At the DFT (PBEsol) level, low cristobalite (SiO2) (+2% (100) biaxial strain, out-of-plane dimension fixed) (remark: without LO-TO splitting) shows a top optical phonon of 1203 cm-1. Experimentally, unstrained SiO2 (P41212) has a highest zone-centre phonon of 1196 cm⁻¹ (powder, infrared spectroscopy).
At the DFT (PBEsol) level, TaNb3N4 (space group Pmm2) (+3% biaxial strain in the (001) plane) (remark: without LO-TO splitting) shows a top optical phonon of 573 cm-1.
According to DFT (PBEsol), hexagonal Na3Sb (space group P6_3/mmc) (+1.6% isotropic strain within the (0001) plane) (remark: without LO-TO splitting) has a top optical phonon of 198 cm-1.
According to DFT (PBEsol), CsO (space group Immm) (uniaxially strained by +2% along [001]) (remark: without LO-TO splitting) has a top optical phonon of 834 cm-1. In the lab, unstrained CsO (Immm) shows a highest zone-centre phonon of 742 cm⁻¹ (by Raman scattering).
According to DFT (PBE), Hg2STe (space group P3m1) (remark: without LO-TO splitting) has a top optical phonon of 217 cm-1.
According to DFT (PBEsol), Ga2PSb (space group P-4m2) (+1.5% isotropic strain within the (001) plane) (remark: without LO-TO splitting) has a top optical phonon of 314 cm-1.
According to PET-OMat-S (machine-learned potential), PbCdTe2 (space group P3m1) (remark: without LO-TO splitting) has a top optical phonon of 127 cm-1.
According to PET-OMAD-S (machine-learned potential), SrGaSnH (space group P3m1) (remark: without LO-TO splitting) has a top optical phonon of 1174 cm-1.
At the DFT (PBEsol) level, fluorite-type BaBr2 (remark: without LO-TO splitting) shows a top optical phonon of 105 cm-1.
According to PET-OMat-S+D3(BJ) (machine-learned potential), Cs3LiGe4 (space group Pnma) (remark: without LO-TO splitting) has a top optical phonon of 435 cm-1.
According to MACE-MPA-0 (machine-learned potential), LiCo2O3 (space group C2/c) (remark: without LO-TO splitting) has a top optical phonon of 467 cm-1.
According to vdW-DF, rhombohedral Al4C3 (space group R-3m) (remark: without LO-TO splitting) has a top optical phonon of 836 cm-1. Experiment gives it a highest zone-centre phonon of 864 cm⁻¹ (the highest of six Raman-active modes, at room temperature, by Raman spectroscopy, on a powder).
At the DFT (PBEsol) level, PtP2 (space group C2/c) (remark: without LO-TO splitting) shows a top optical phonon of 483 cm-1.
At the SevenNet-0 (machine-learned potential) level, LaScAl2O6 (space group I-42m) (remark: without LO-TO splitting) shows a top optical phonon of 747 cm-1.
At the DFT (PBE) level, zinc-blende InAs (space group F-43m) (-1% uniaxial strain along [111]) (remark: without LO-TO splitting) shows a top optical phonon of 204 cm-1. In experiments on unstrained InAs (F-43m), the highest zone-centre phonon is 215 cm⁻¹ (polycrystal, far-infrared reflectivity).
At the MACE-MPA-0 (machine-learned potential) level, In4AlN5 (space group R3m) (remark: without LO-TO splitting) shows a top optical phonon of 719 cm-1.
At the DFT (PBEsol) level, β-TeO3 (-1.5% isotropic strain within the (0001) plane) (remark: without LO-TO splitting) shows a top optical phonon of 800 cm-1.
At the SevenNet-l3i5 (machine-learned potential) level, Mo3Co (space group Cmmm) (remark: without LO-TO splitting) shows a top optical phonon of 213 cm-1.
At the PET-MAD-S 1.6+D3(BJ) (machine-learned potential) level, Cd3Hg2S3Se2 (space group R3m) (-0.5% isotropic strain within the (0001) plane) (remark: without LO-TO splitting) shows a top optical phonon of 290 cm-1.
According to DFT-LDA, In4S5Se (space group C2) (remark: without LO-TO splitting) has a top optical phonon of 337 cm-1.
At the r2SCAN meta-GGA level, Lu2YN3 (space group Immm) (remark: without LO-TO splitting) shows a top optical phonon of 521 cm-1.
At the PET-OMat-S (machine-learned potential) level, a nanosheet of TaS2 (remark: without LO-TO splitting) shows a top optical phonon of 392 cm-1.
At the revPBE level, hunchunite (Au2Pb) (+2% isotropic strain within the (001) plane) (remark: without LO-TO splitting) shows a top optical phonon of 157 cm-1.
At the DFT (PBEsol) level, NiAs-type NiSb (uniaxial ε_[0001] = +2%, ε⊥ = 0) (remark: without LO-TO splitting) shows a top optical phonon of 239 cm-1.